DFT results

formula; symmetry; system; theory; volume [Å³ per atom]; experimental value
K2SbNbO6; Fm-3m, #225; -; r²SCAN; 13; -
GdPtBi; F-43m, #216; -; GGA-PBEsol; 25; -
BaMgZrTiO6; F-43m, #216; -; PBE+U; 13; -
GeSiO4; R-3m; -; MACE-MPA-0 (machine-learned potential); 19; -
cubic CsPbBr3; -; -; MACE-MPA-0 (machine-learned potential); 43; volume 40.45 Å³/atom (diffraction)
Au3Al2GaSe6; Cm, #8; -; PET-OMat-S (machine-learned potential); 27; -
MgGa3; Pm-3m; -; BLYP; 21; -
Ta3AlC2 MAX phase; -; -1.5% uniaxial strain along [0001]; GGA-PBEsol; 13; unstrained Ta3AlC2 (P63/mmc): volume 13.18 Å³/atom (293 K, diffraction)
montroydite (HgO); -; -; PBE+D3(BJ); 17; volume 16.07 Å³/atom (diffraction)
Zr6Au2Cu; C2/m, #12; -; GGA-PBE; 21; -
Sr2Cu3O4Br2; I4/mmm; -1% uniaxial strain along [001]; GGA-PBEsol; 18; unstrained Sr2Cu3O4Br2 (I4/mmm): volume 18.22 Å³/atom (diffraction)
half-Heusler HfNiSi; -; -; GGA-PBEsol; 16; -
half-Heusler IrMnSb; F-43m; -2.4% uniaxial strain along [001]; MACE-MPA-0 (machine-learned potential); 19; -
YScSi2O7; C2, #5; +1.2% biaxial strain in the (001) plane; PET-MAD-S 1.6 (machine-learned potential); 12; -
NiAuGe2; Pmn21, #31; -; GGA-PBEsol; 16; -
C40 NbSi2; P6422; -; GGA-PBE; 15; volume 14.60 Å³/atom (diffraction)
CdGa2SnO6; P-6m2, #187; at 9 GPa; DFT-LDA; 12; -
Ge3Si; P3m1; -; GGA-PBEsol; 22; -
Ga3AsSb2; P3m1, #156; +1.2% uniaxial strain along [1-100]; GGA-PBEsol; 27; -
Ti3P-type Ta3Si; -; -1.6% uniaxial strain along [001]; r²SCAN; 17; -
V2NbCN2; Pm, #6; -; GGA-PBEsol; 10; -
Co3Ag; Pmmm; -3% biaxial strain in the (001) plane; GGA-PBEsol; 12; -
In8Te3Se3S2; P3m1, #156; -; optB88-vdW; 33; -
Ti5CN4; R-3m, #166; +1% biaxial strain in the (0001) plane; GFN1-xTB (tight binding); 9; -
La3NbO7; Cmcm; +1.2% uniaxial strain along [100]; PET-MAD-S 1.6 (machine-learned potential); 15; unstrained La3NbO7 (Cmcm): volume 15.01 Å³/atom (diffraction)
w-BN; -; -2.25% biaxial strain in the (0001) plane; GGA-PBEsol; 6; unstrained BN (F-43m): volume 5.91 Å³/atom (diffraction)
ZnSiO3; C2/m; -0.8% biaxial strain in the (010) plane; vdW-DF2; 10; unstrained ZnSiO3 (C2/c): volume 11.05 Å³/atom (diffraction)
FeCo4Ni; P3m1; +0.5% biaxial strain in the (0001) plane; SevenNet-0 (machine-learned potential); 11; -
Al2BN3; P63mc, #186; -; BLYP; 9; -
chalcopyrite AgAlSe2; I-42d; -3% biaxial strain in the (100) plane; PET-OMAD-S+D3(BJ) (machine-learned potential); 23; unstrained AgAlSe2 (I-42d): volume 23.83 Å³/atom (diffraction)
TiTaGe4; F222; -; r²SCAN; 16; -
SrPbRu2O6; I-42m; +0.5% biaxial strain in the (110) plane; MACE-MPA-0 (machine-learned potential); 13; -